First-principles data

vdW-DF2 predicts that layered LiCoO2 (R-3m) has a volume of 8.7 Å³/atom. Experimentally, it has a volume of 8.06 Å³/atom (diffraction).

r2SCAN predicts that Eu3Fe5O12 garnet has a formation energy of -2.30 eV/atom.

optB86b-vdW gives Cu6Sn5 (No. 15) a lattice constant a of 11.036 Å, a lattice constant b of 7.317 Å, a lattice constant c of 9.880 Å and a cell angle β of 98.65 degrees. Experimentally, Cu6Sn5 (C2/c) has a = 11.022, b = 7.282, c = 9.827 Å (on the paper's own axes).

optB88-vdW gives AlSb (F-43m) a volume of 30.0 Å³/atom. In experiments on AlSb (F-43m), the volume is 28.86 Å³/atom (diffraction).

G₀W₀@r2SCAN gives tetrapotassium hexaniobate (K4Nb6O17) (No. 33) (on the r2SCAN structure) a calculated least direct gap of 4.73 eV. As measured, it has a band gap of 3.4 eV (layered structure).

r2SCAN+D3 predicts that beta-triniobium octabromide has a lattice constant a of 7.089 Å and a lattice constant c of 39.169 Å. Measurements on it find a = 7.08, c = 38.975 Å (β).

vdW-DF2 gives CsTi3Bi5 (P6/mmm) a bulk modulus of 23 GPa.

r2SCAN+D3 gives nickel phosphorus trisulfide (NiPS3) (No. 12) a lattice constant a of 5.798 Å, a lattice constant b of 10.039 Å, a lattice constant c of 6.598 Å and a cell angle β of 106.94 degrees. In experiments on it, a = 5.812 Å (on the paper's own axes).

r2SCAN+D4 gives Gd(NO3)(OH)2 (No. 4) a calculated band gap of 4.15 eV.

LAK gives YCd4O(BO3)3 (No. 8) (on the r2SCAN structure) a calculated least direct gap of 3.01 eV.

revTPSS predicts that barite (barium sulfate) has a volume of 14.6 Å³/atom. In the lab, it shows a volume of 14.44 Å³/atom (diffraction).

vdW-DF-cx gives W5Si3-type Cr5Si3 a lattice constant a of 9.011 Å and a lattice constant c of 4.542 Å. In experiments on Cr5Si3 (I4/mcm), a = 9.16, c = 4.64 Å (tetragonal).

SCAN gives orthorhombic dicalcium germanide a lattice constant a of 7.624 Å, a lattice constant b of 4.823 Å and a lattice constant c of 8.976 Å. As measured, Ca2Ge (Pnma) has a = 7.734, b = 4.834, c = 9.069 Å (diffraction, on the paper's own axes).

HSE06+D3 predicts that rock-salt strontium selenide (No. 225) has a calculated least direct gap of 3.63 eV. As measured, it has a smallest direct gap of 4.47 eV (single crystal, optical spectra).

revTPSS gives monoclinic tungsten dioxide (No. 14) a volume of 11.2 Å³/atom. Measurements on it find a volume of 11.09 Å³/atom (diffraction).

BEEF-vdW, with its ensemble's spread predicts that geikielite (magnesium titanate) has a formation energy of -2.99 eV/atom. In the lab, MgTiO3 (R-3) shows a formation enthalpy of -1570 kJ/mol (298 K, Kubaschewski's thermochemical tables).

AM05 gives strontium (Sr) (No. 225) an elastic constant C33 of 14.7 GPa, an elastic constant C44 of 14.0 GPa and an elastic constant C66 of 14.0 GPa. In experiments on it, the C44 is 9.9 GPa (from measured phonon spectra).

optB86b-vdW gives ytterbium telluride (YbTe) (No. 225) (remark: the same as without the splitting, since it is a metal in optB86b-vdW) a highest phonon at Γ with LO-TO splitting of 121 cm⁻¹. Measurements on it find a zone-centre LO phonon of 145 cm⁻¹ (IR).

revPBE gives defect chalcopyrite zinc indium telluride a calculated least direct gap of 0.88 eV. Measurements on it find a smallest direct gap of 1.87 eV (reflectivity).

G0W0 and the Bethe-Salpeter equation, for the lowest exciton, which may be dark or indirect predicts that gamma-tungsten trioxide (on the r2SCAN structure) has a calculated optical gap of 2.70 eV. Experimentally, WO3 (P21/c) has a band gap of 2.6 eV (n-type).

rev-vdW-DF2 predicts that B2 LaAg has a lattice constant a of 3.788 Å. When it is measured, a = 3.78 Å (CsCl type, 298 K).

PBEsol, at 300 K with vibrations, on the crystal relaxed again in that predicts that vanadium aluminum carbide MAX phase (No. 194) has a volume of 11.8 Å³/atom.

r2SCAN+rVV10 predicts that TiAl3-type TaPd3 has a formation energy of -0.49 eV/atom. As measured, it has a formation enthalpy of -144.4 kJ/mol (direct synthesis calorimetry at 1473 K).

HSE06+D3 gives tetragonal diplatinum silicide a lattice constant a of 3.901 Å and a lattice constant c of 5.815 Å. When Pt2Si (I4/mmm) is measured, a = 3.948, c = 5.963 Å (diffraction).

optB86b-vdW predicts that thallium(III) oxide (Tl2O3) (No. 206) has a volume of 15.2 Å³/atom. As measured, Tl2O3 (Ia-3) has a volume of 14.62 Å³/atom (diffraction).

r2SCAN+D3 gives CsGdHgSe3 (No. 63) a spin moment of Gd of 6.99 μB.

r2SCAN+D3 predicts that BaMn2P2 (No. 139) has a bulk modulus of 57 GPa.

rVV10 gives rock-salt VN (Fm-3m) a bulk modulus of 275 GPa. When VN (Fm-3m) is measured, the bulk modulus is 267.7 GPa (film, from elastic constants measured by line-focus acoustic microscopy).

B3LYP gives BaSn2S5 (No. 56) (on the r2SCAN+rVV10 structure) a calculated band gap of 2.80 eV. In the lab, BaSn2S5 (orthorhombic) shows a band gap of 2.35 eV (single crystal, approximate value).

BLYP gives cubic rubidium borohydride (No. 216) a lattice constant a of 7.166 Å.

vdW-DF3-opt2 predicts that pyrite-type cobalt diselenide has a formation energy of -0.34 eV/atom. As measured, it has a formation enthalpy of -92.5 kJ/mol (298.15 K, from cell measurements at 343 to 431 K, electrochemical cell).

revPBE predicts that hexagonal perovskite Ba5Ta4O15 has a lattice constant a of 5.879 Å and a lattice constant c of 12.067 Å. Experiment gives it a = 5.79, c = 11.802 Å (powder XRD).